First-principles data

Task: estimate the GGA-PBEsol result for monoclinic BAl3As2P2 (space group Pm, monoclinic).
Answer: Voigt–Reuss–Hill shear modulus 51.36 GPa, VRH-averaged elastic modulus E 129.2 GPa, isotropic Poisson ratio (VRH) 0.258, Vickers hardness H_V from an empirical formula 7.756 GPa and longitudinal acoustic velocity (polycrystalline average) 6.901 km s⁻¹

Q: What does GGA-PBEsol give for Ba2CuF6 (space group I4/mmm)?
A: The magnetic moment is 0.00 μB per atom.

Task: estimate the r²SCAN result for rhombohedral Ag2TiWO6 (space group R3, rhombohedral).
Answer: ΔE_f -2.00 eV/atom

Task: estimate the GGA-PBEsol result for enargite-type Cu3PSe4 (ε_[100] = +2%, uniaxial).
Answer: cell volume per atom 20.2 Å3/atom
Experimentally, unstrained Cu3PSe4 (Pmn21) has a volume of 20.45 Å³/atom (diffraction).